DFT-r2SCAN predicts that the (11-1) surface of Cu2Al2TeS3 (space group C2) has a surface energy of 0.5 J/m2.
DFT-r2SCAN gives the (11-1) surface of Rb2PbS2 (space group P21/c) a surface energy of 0.2 J/m2.
DFT-r2SCAN gives TiGa3N4 (space group Pm-3m, cubic) (remark: the magnetic order is undecided) a largest atomic magnetic moment of 0.53 μ_B, a magnetization of 0.11 T, a modulus of the electron spin polarization P(EF) of 64 % and an energy gain of the FM state over the most stable alternative spin configuration of 0.0 meV per magnetic atom.
DFT-r2SCAN predicts that a GaPt5Mn2(010) slab (space group Pbam, orthorhombic) has a surface energy of 1.9 J/m2.
DFT-r2SCAN gives an AlN(110) slab (space group F-43m, cubic) a surface energy of 2.5 J/m2.
DFT-r2SCAN predicts that NiTi4S8 (space group C2/m) has a largest atomic magnetic moment of 0.98 μ_B, a magnetization of 0.00 T, a modulus of the electron spin polarization P(EF) of 0.00 % and an energy gain of the FM state over the most stable alternative spin configuration of -7 meV per magnetic atom.
DFT-r2SCAN gives LiSiB (space group F-43m, cubic) a formation energy from the elements of -0.2 eV/atom.
DFT-r2SCAN gives ordered Hf0.25Ti0.75 (space group P6/mmm, hexagonal) a volume of 19 Å³ per atom.
DFT-r2SCAN gives SnVNbC (space group P-3m1, trigonal) a modulus of rigidity of 79 GPa and a Young's modulus of 202 GPa.
DFT-r2SCAN predicts that Ni3Co2Th (space group Cmmm, orthorhombic) has a volume of 14 Å³ per atom.
r²SCAN+rVV10 predicts that NaC3H10P2O7N·H2O (space group P-1, triclinic) has a formation energy from the elements of -1.1 eV/atom.
DFT-r2SCAN gives CeFe4Sb12 (space group Im-3) a formation energy from the elements of -0.1 eV/atom.
DFT-r2SCAN gives RuCoO4 (space group Cmmm, orthorhombic) a net magnetic moment μ of 0.0 μB per atom.
DFT-r2SCAN gives Rh5AuGa4 (space group P4/mmm) a formation energy from the elements of -0.6 eV/atom.
DFT-r2SCAN predicts that Nb2BS (space group P63/mmc) has a crystal density of 6.68 g/cm^3, a formation energy with respect to competing phases of -12 meV per atom, an E_coh of 6.52 eV/atom and a density of states at the Fermi level of 0.32 per eV per atom.
DFT-r2SCAN gives Hf2Ca3O7 (space group Cmcm, orthorhombic) a crystal density of 6.06 g/cm^3, a formation energy with respect to competing phases of 54 meV per atom and an E_coh of 6.77 eV/atom.
r²SCAN+rVV10 gives a BiMg2N(101) slab (space group Imma, orthorhombic) a work function of 4.2 eV.
DFT-HSE06 predicts that Ga3K2 (space group I4/mmm, tetragonal) has a computed smallest valence-to-conduction band separation at the same k-point of 0.85 eV and a computed band gap including spin-orbit coupling of 0.71 eV.
DFT-r2SCAN gives high-temperature BaSiO3 a volume of 16 Å³ per atom.
r²SCAN+U predicts that MgCd4S5 (space group I-4) has a bulk modulus B0 of 60 GPa.
DFT-r2SCAN predicts that BaYTl2 (space group P4/mmm) has a volume of 32 Å³ per atom.
DFT-r2SCAN gives β-FeB (space group Pnma) a modulus of rigidity of 165 GPa and a Young's modulus of 402 GPa. When FeB (Pnma) is measured, the Young's modulus is 343.23 GPa (293 K).
BEEF-vdW against the same mixture relaxed again gives β-KSiH3 (compare: mixture) (remark: relaxed again to a volume 9% larger than its try's) a ΔE vs. competing-phase mixture (BEEF-vdW) of 14 meV per atom.
r²SCAN+rVV10 predicts that Bi2Ag2La (space group P4/nmm, tetragonal) has a net magnetic moment μ of 0.0 μB per atom.
DFT-r2SCAN predicts that tetragonal Fe2B (space group I4/mcm, tetragonal) has a bulk modulus B0 of 240 GPa. Measurements on Fe2B (I4/mcm) find a bulk modulus of 235 GPa (powder, X-ray diffraction in a diamond anvil cell).
DFT-r2SCAN gives Zr3ON (space group R-3, rhombohedral) a modulus of rigidity of 111 GPa and a Young's modulus of 281 GPa.
DFT-HSE06 predicts that Ba2SrB2O6 (space group C2/m, monoclinic) has a computed smallest valence-to-conduction band separation at the same k-point of 5.33 eV.
r²SCAN+rVV10 gives C4H2O3Cl2 (space group P-1) a bulk modulus B0 of 13 GPa.
DFT-HSE06 predicts that Ge3Se4 (space group P21/c, monoclinic) has a computed energy gap of 0.9 eV.
DFT-HSE06 predicts that ZnInPS (space group R3m) has a computed energy gap of 1.7 eV.
rev-vdW-DF2 predicts that CH2ClF (space group P21) has a net magnetic moment μ of 0.0 μB per atom.
DFT-HSE06 gives ordered Ba0.5Sr0.5Y2O4 (space group Pmc21, orthorhombic) a computed energy gap of 5.0 eV.